DFT results

According to HSEsol, the (010) facet of sodium aluminum selenide (NaAlSe2) (space group C2/c) (4.4 Å film) has an ionization energy of 6.45 eV.
At the EV93 level, beryllium zinc cadmium telluride (BeZnCd4Te6) (space group Cm) shows a hole mass (harmonic mean over directions) of 0.307 m_e.
At the r²SCAN level, a neutral gallium vacancy (next to 1 As and 3 P) in Ga4In2P3As3 (space group P1) (24-atom cell) shows a mean outward shift of the defect site's first shell of neighbours of -0.407 Å and a largest shift of a host atom of 1.347 Å.
At the HSE06 level, Cs substituting for Ba in Ba2CaF6 (space group Immm) (1 in 8) (remark: doubtful: it includes the strain energy of another functional's geometry) shows a substitution energy of 8.09 eV.
At the PET-OMat-S (machine-learned potential) level, Ag2In3 (space group P4/mbm) shows a formation energy of 0.02 eV per atom.
At the GGA-PBEsol level, the (100) surface of CdZn3O4 (space group I-42m) (11.7 Å film) shows a surface energy of 1.88 J/m².
According to r²SCAN, the Zn-Al compound ZnAl3 (space group C2/m) has a lowest optical phonon at the zone centre (negative if imaginary) of 89.67 cm⁻¹.
According to LDA, a (11-20) thin film of potassium copper telluride (KCuTe) (about 11 Å thick (on the ordered crystal's own axes), with Rb for the outermost K) has an ionization energy of 3.86 eV.
In experiments on CrPS4 (C2/m), the optical gap is 1.4 eV (optical absorption edge) and the ordered moment is 2.8 μB (for Cr, 3 K, neutron powder diffraction). According to DD-RSH-CAM, chromium thiophosphate (space group C2/m) has a theoretical widest gap near the Fermi level of 2.422 eV, a theoretical gap between filled and empty levels of 2.422 eV and a largest spin moment on one atom of 3.016 μB.
According to SevenNet-0 (machine-learned potential), zinc replacing copper in stannite HgCu2GeS4 (1 in 8) has a substitution energy of -0.62 eV.
According to WC, tantalum replacing tungsten in cubic double perovskite barium zinc tungstate (1 in 4) (remark: doubtful: the moment doesn't fit the electron count, so bands are partly filled on this k-mesh) has a net spin moment of the cell of 0.732 μB and a largest spin moment on one atom of 0.067 μB.
At the BEEF-vdW level, the (110) facet of Ti-Ni-Au compound Ti2NiAu (space group P4mm) (11.1 Å film) shows a density of states within about 0.2 eV of the Fermi level of 0.797 states/eV per atom.
At the r2SCAN+rVV10 level, MnTl2Cl2Br4 (space group I4/mmm) shows a largest spin moment on one atom of 3.068 μB.
According to optB88-vdW, Ga5SiP2As3Sb (space group Cm) (far pair) has a theoretical widest gap near the Fermi level of 0.243 eV and a theoretical gap between filled and empty levels of 0.000 eV.
At the r2SCAN+D3(BJ) level, a two-dimensional crystal of strontium thorium bromide (SrThBr6) (space group Pmma) (1 layer) shows an electron affinity of 4.09 eV.
According to OFR2, Co8CN3 (space group C2/m) (remark: doubtful: it includes the strain energy of another functional's geometry) has a formation energy of -0.03 eV per atom.